Simulation summary

| Compound | Symmetry | experimental value | Method | Heat of formation [eV per atom] |
|---|---|---|---|---|
| platinum(II) sulfide (PtS) | No. 131 | formation enthalpy -81 kJ/mol, or -0.42 eV/atom (298 K, thermochemical tables) | GGA-PBEsol | -0.47 |
| Au2GaHf | No. 225 | - | PET-OMAD-S (machine-learned potential) | -0.43 |
| GeSiW | No. 129 | - | PET-OMat-S (machine-learned potential) | -0.12 |
| MgS3Zn2 | No. 156 | - | r2SCAN+D3(BJ) | -1.25 |
| SbSnTa6 | No. 200 | - | GGA-PBEsol | -0.12 |
| C3HfZr2 | No. 164 | - | PET-OMat-S (machine-learned potential) | -0.95 |
| aluminum diboride (AlB2) | No. 191 | formation enthalpy -66.94 kJ/mol (298 K) | GGA-PBEsol | -0.07 |
| Hf2N3Ti | No. 164 | - | r²SCAN | -1.89 |